Task: estimate the vdW-DF2 result for CsCl-type caesium bromide (-1.6% biaxial strain in the (110) plane).
Answer: volume 42.3 Å³ per atom

Task: estimate the r2SCAN+rVV10 result for rhombohedral C2 Ga1 Nb4 in R-3m, No. 166.
Answer: volume 14.3 Å³ per atom

Q: What does DFT-PBEsol give for rhombohedral Bi2 O6 Ru1 Ti1 in R3, No. 146?
A: The volume is 11.8 Å³ per atom.

Q: What does r2SCAN+SOC give for tetragonal Ag1 Pd1 Sn4 in P4/mmm, No. 123?
A: The volume is 24.0 Å³ per atom.

Task: estimate the MACE-MPA-0 (machine-learned potential) result for rhombohedral Eu3 Sn1 Te5 Zn1 in R3m, No. 160 (-1.5% biaxial strain in the (0001) plane).
Answer: volume 32.1 Å³ per atom

Q: What does HSE12 give for B2 TiPt in Pm-3m?
A: The volume is 15.7 Å³ per atom.
Experiment gives it a volume of 16.26 Å³/atom (diffraction).

Q: What does DFT-PBEsol give for tetragonal Ga1 Mn2 Ru1 in P4/mmm, No. 123 (at 2 GPa)?
A: The volume is 12.7 Å³ per atom.

Q: What does DFT (r2SCAN) give for monoclinic Ag3 La1 Y1 Zn1 in Cm, No. 8 (+2% biaxial strain in the (100) plane)?
A: The volume is 22.9 Å³ per atom.